DFT results

## InAlTe3 in Cc, monoclinic
r2SCAN with independent particles and HSE06's gap, at long wavelengths results
long-wavelength birefringence in the independent-particle approximation: 0.081
n(0) (IPA): 2.81

## IrBi2 in Pnnm, orthorhombic
a learned potential, harmonic, on a structure that the potential relaxed and DFT didn't results
wavenumber of the lowest-lying q = 0 optical phonon computed with an ML potential (negative for an unstable mode): 68 cm-1
maximum phonon frequency at Γ from a machine-learned interatomic potential (no NAC): 169 cm-1
minimum phonon frequency over cell-doubling q-points with a machine-learned interatomic potential (negative values denote imaginary frequencies): -55 cm-1
largest imaginary phonon frequency from a machine-learning potential (given as negative, 0 if none): -55 cm-1
maximum phonon frequency (machine-learning potential): 172 cm-1

## La2PdGa3 in Pmc2_1, orthorhombic, spin-orbit: if heavy
linear response in r2SCAN results
r2SCAN electron-phonon coupling constant λ including any spin-orbit correction: 0.75

## CaGeTe2 in P4/mmm
HSE06 results
high-frequency dielectric constant: 20.90
frequency of the softest optical mode at the Brillouin-zone center: -124 cm-1
ω_max(Γ) with LO–TO splitting: 209 cm-1

## CuMg14CdO16 in Pmmm
r2SCAN+U results
formation energy: -2.76 eV per atom

## LaMgAl3 in I-4m2, tetragonal
isotropic Eliashberg theory in r2SCAN results
isotropic Eliashberg T_c: 0.3 K

## BaIn2O4 in P2_1/c, monoclinic
r2SCAN results
B_0: 125 GPa

## Mg6InGa3 in P21/m
r2SCAN results
magnetic moment per atom: 0.00 μB per atom

## LiBO2 in I-42d
r2SCAN results
largest principal value of the r2SCAN BTE lattice thermal conductivity tensor at 300 K: 37.73 W m⁻¹ K⁻¹

## ordered CdSe0.5S0.5 in P3m1, trigonal
AMSET without the carriers' screening of phonons (r2SCAN's bands fitted to HSE06's, with spin-orbit coupling) results
fraction of electron scattering due to polar phonons in the pure crystal at 600 K: 96 %
n-type power factor anisotropy at 600 K (AMSET, best-axis peak over worst-axis value at the same doping): 1.1
peak n-type thermoelectric power factor S²σ at 600 K along the most favorable axis, from AMSET: 3.7 μW/(cm K²)
electron conductivity σ_n at 600 K (10¹⁹ electrons/cm³, AMSET): 133 S/cm
μ_n from AMSET at 600 K and 10¹⁹ electrons/cm³: 83 cm2/V·s

## Ag3Ge5P6 in I-43m, cubic
HSE06 results
theoretical bandgap: 0.93 eV
experimental value: band gap = 0.76 eV (single crystal, p-type)

## sulvanite-type Cu3TaSe4 in P-43m
DD-r2SCANH with spin-orbit coupling results
theoretical bandgap: 2.60 eV
experimental value: optical gap = 2.35 eV (at an unstated temperature, by optical absorption)

## SrPdAu4 (30-31) surface in P-6m2, hexagonal
r2SCAN results
E_surf: 0.99 J m⁻²

## Hf5C4N in R-3m, rhombohedral
r2SCAN results
shear modulus: 200 GPa
modulus of elasticity in tension: 474 GPa

## CaCu5 in P6/mmm
r2SCAN results
electrical resistivity of a square nanowire 8 nm wide at 300 K (r2SCAN, with any SOC correction): 10.2 micro-ohm cm
τ_Drude(300 K): 19.9 fs
Ziman resistivity ρ_e-ph at T = 77 K (r²SCAN plus SOC correction, if any): 0.95 micro-ohm cm
Drude plasma frequency calculated with r2SCAN: 6.54 eV
(1/ρ)(dρ/dT) of the phonon-limited resistivity at 300 K in r2SCAN with any SOC correction: 0.359 % per K
r2SCAN electrical resistivity anisotropy ratio (max/min, including any SOC correction): 1.96

## Cs2RbTe3 in C2/m
HSEsol results
density: 4.29 g/cm³
decomposition energy (negative if stable): 43 meV per atom

## RhCu2Ga7 (103) surface in P4/mnc, tetragonal
r2SCAN results
E_surf: 0.90 J m⁻²

## Ag2SbTe in P-6m2
r2SCAN+rVV10 results
charge-current spin polarization P_j (majority spin positive): 0.00 %
RMS Fermi velocity v_F,rms: 9.55 10⁵ m/s
ω_p,min over all directions: 6.24 eV
ρ × λ: 11.1 10⁻¹⁶ Ω m²
product of bulk resistivity and mean free path along the most favourable axis: 9.3 10⁻¹⁶ Ω m²
ρλ figure of merit along the least favorable axis: 12.3 10⁻¹⁶ Ω m²

## W2GaC in P63/mmc
r2SCAN results
shear modulus: 99 GPa
modulus of elasticity in tension: 259 GPa

## BaWN3 in P2_1/c, monoclinic
HSE06 results
BTE-calculated a-axis lattice thermal conductivity κ_L at T = 300 K at the HSE06 level: 2.12 W m⁻¹ K⁻¹
b-axis lattice thermal conductivity at 300 K (HSE06, phonon BTE): 3.09 W m⁻¹ K⁻¹
HSE06 κ_ph(300 K) along the crystallographic c axis from the Peierls–Boltzmann equation: 1.55 W m⁻¹ K⁻¹
cutoff MFP giving half of the total lattice thermal conductivity at 300 K by the BTE with the HSE06 hybrid functional: 12.5 nm
average lattice thermal conductivity without isotope scattering at 300 K from the Boltzmann transport equation using HSE06: 2.49 W m⁻¹ K⁻¹
proportion of heat-carrying phonon scattering due to 4-phonon interactions at 300 K (Peierls-Boltzmann equation, HSE06 hybrid functional): 10.0 %

## Sc2TiO5 in Amm2, orthorhombic
r2SCAN results
magnetic moment per atom: 0.00 μB per atom

## La6WO12 (0001) surface in R-3, rhombohedral
r2SCAN results
E_vac − E_VBM: 5.53 eV

## CaCu4In in F-43m, cubic
r2SCAN results
formation energy: -0.19 eV per atom

## Pd2MnSn in Fm-3m, cubic
r2SCAN results
width of the energy window where the principal components of Re ε differ in sign: 0.00 eV
CIELAB chroma C*_ab: 13.7
L*: 69
colour coordinate a*: 12
yellowness (b*): 6
minimum ħω_p over polarizations: 6.79 eV